First-principles data

| crystal | space group | system | method | remark | result | experiment |
|---|---|---|---|---|---|---|
| LiRhPtBi | F-43m | - | GGA-PBE | - | formation energy per atom -0.23 eV per atom | - |
| ZrSeTe | - | isolated sheet, keeping the MoSeTe lattice | LDA | - | D(E) averaged from about 0.2 eV below to about 0.2 eV above E_F 0.486 states/eV per atom | - |
| MgSnN2 | R3m | +1% [0001] uniaxial strain | SevenNet-0+D3(BJ) (machine-learned potential) | without LO-TO splitting | highest Γ-point phonon frequency 641 1/cm | - |
| InAlO3 | R3m | keeping the GaAlO3 lattice | GGA-PBEsol | - | electron band mass 0.36 m0 | - |
| Ru2Ni3Zn | P4/mmm | keeping the Fe2Ni3Zn lattice | GGA-PBE | - | D(E) averaged from about 0.4 eV below to about 0.4 eV above E_F 1.006 states/eV per atom | - |
| PbSiGe2 | P3m1 | -1.6% [1-100] uniaxial strain | MACE-MPA-0 (machine-learned potential) | - | average volume per atom 26.4 A^3/atom | - |
| InS | C2/m | +1% biaxial strain in the (010) plane | PBE+D3(BJ) | - | lowest zone-centre optic mode frequency (negative when imaginary) 54.86 1/cm | - |
| LaGa2 | P6/mmm | - | GGA-PBEsol | - | N(E_F) 0.518 states/eV per atom; avg. Fermi velocity v_F 4.839 10⁵ m/s | - |
| rock-salt LaP | Fm-3m | - | r²SCAN+D3(BJ) | - | average volume per atom 27.5 A^3/atom | volume = 27.34 Å³/atom (diffraction) |
| CoRhAl2 | Imm2 | keeping the CoNiAl2 lattice | GGA-PBE | doubtful | D(E) averaged from about 0.4 eV below to about 0.4 eV above E_F 0.350 states/eV per atom | - |
| HfVW2Si4 | Pmm2 | - | PET-OMat-S (machine-learned potential) | - | compression modulus 176 GPa | - |
| CuScS2 | Pmn21 | keeping the CuGaS2 lattice | GGA-PBE | - | average nearest-neighbour interatomic distance 2.342 angstrom; ⟨d⟩ from the Sc site to its 4 NNs 2.547 angstrom | - |